With LAK, we obtain for perovskite TbScO3 a formation energy of -3.85 eV/atom.
With B3LYP, we obtain for delafossite LaCuO2 a formation energy of -2.65 eV/atom.
Calculations on CdCl2-type FeCl2 with revPBE+D3 (remark: D3 may have made this false) yield a formation energy of -0.92 eV/atom. When it is measured, the formation enthalpy is -341.79 kJ/mol (298.15 K).
Calculations on CdI2-type CoBr2 with PBE+U yield a formation energy of -0.56 eV/atom. In experiments on it, the formation enthalpy is -221 kJ/mol (298 K).
With PBEsol, we obtain for monoclinic Ge1 In2 Na2 S6 (Cc) a formation energy of -0.76 eV/atom.
Calculations on orthorhombic Cu3 P1 S4 (Pmn2_1) with MS2 yield a formation energy of -0.22 eV/atom.
With BEEF-vdW, with its ensemble's spread, we obtain for orthorhombic Al2 Ni1 Y1 (Cmcm) a formation energy of -0.65 eV/atom.
With r²SCAN+D3, we obtain for Bi4GeTe7 (P-3m1) a formation energy of -0.23 eV/atom. Experimentally, Bi4GeTe7 (P-3m1) has a formation enthalpy of -231.7 kJ/mol (powder, 298 K, EMF of concentration cells).